| Formula | Space group | Case | Method | Average volume per atom [Å^3/atom] | lab value |
|---|---|---|---|---|---|
| Ag$_{4}$MgS$_{8}$Si$_{2}$Zn | Amm2 | - | r2SCAN meta-GGA | 21.2 | - |
| Cu$_{6}$GeSc$_{2}$ | C2/m | at 6 GPa | SevenNet-0 (machine-learned potential) | 13.9 | - |
| Cu2B2S3Se | Pc | -1.5% uniaxial strain along [100] | r2SCAN meta-GGA | 14.6 | - |
| Cd$_{4}$SSe$_{2}$Te | P2/m | - | PET-OMAD-S (machine-learned potential) | 22.9 | - |
| Mo$_{2}$NO$_{5}$Pb$_{2}$ | P4/mmm | - | vdW-DF3-opt1 | 12.6 | - |
| As$_{2}$BiK$_{4}$SbZn$_{4}$ | I4mm | - | PET-MAD-S 1.6 (machine-learned potential) | 27.0 | - |
| Si | Pm-3n | - | MACE-MPA-0 (machine-learned potential) | 14.4 | Si (Fd-3m): volume 20.02 Å³/atom (diffraction) |
| Sc6AlGaO2 | Fmmm | -0.5% uniaxial strain along [010] | MACE-MPA-0 (machine-learned potential) | 17.1 | - |
| SrCu | I4/mmm | - | r2SCAN meta-GGA | 32.7 | - |
| SeTe$_{2}$ | P6$_{3}$mc | uniaxial strain ε = -1.5% along [0001] | rev-vdW-DF2 | 29.8 | - |
| MgSe$_{2}$ | Pnnm | - | DFT (PBEsol) | 22.8 | - |
| AlCu$_{2}$Nb | P4/mmm | - | r2SCAN meta-GGA | 13.8 | - |
| Cd5S4Se | R3m | -0.5% biaxial strain in the (0001) plane | r2SCAN meta-GGA | 26.0 | - |
| Cd$_{2}$HgMg$_{3}$Te$_{6}$ | Cm | - | PET-MAD-S 1.6 (machine-learned potential) | 34.6 | - |
| Cr5B3 | I4/mcm | - | PET-MAD-S 1.6 (machine-learned potential) | 9.0 | volume 9.18 Å³/atom (diffraction) |
| BaCdO$_{2}$ | P4/mmm | - | DFT (PBEsol) | 17.1 | BaCdO2 (Pnma): volume 16.86 Å³/atom (diffraction) |
| Mg$_{5}$NbO$_{6}$ | C2/m | - | PET-OMat-S (machine-learned potential) | 10.3 | - |
| MgPd$_{2}$Pt$_{5}$ | I4/mmm | - | LDA+SOC | 14.5 | - |
| CrAu6In | P4/mmm | spins ferromagnetic | r2SCAN meta-GGA | 17.8 | - |
| Br$_{8}$C$_{10}$ | P2$_{1}$/c | - | rVV10 | 21.0 | Br8C10 (Pbcn): volume 20.44 Å³/atom (100 K, diffraction) |
| C$_{3}$H$_{5}$N$_{3}$O$_{8}$ | Cmc2$_{1}$ | at 8 GPa | rVV10 | 8.1 | C3H5N3O8 (Cmc21) at ambient pressure: volume 10.48 Å³/atom (293 K, diffraction) |
| MoPdS$_{4}$ | P2$_{1}$/c | - | SevenNet-0 (machine-learned potential) | 17.2 | - |
| Mn2Co3Si | Cmmm | +3% biaxial strain in the (001) plane | SevenNet-0 (machine-learned potential) | 11.5 | - |
| C$_{4}$CoHgN$_{4}$Se$_{4}$ | I-4 | ε$_{biax}$ = +1.6% in the (001) plane | HSE06 hybrid DFT | 24.9 | unstrained C4CoHgN4Se4 (I-4): volume 21.00 Å³/atom (213 K, diffraction) |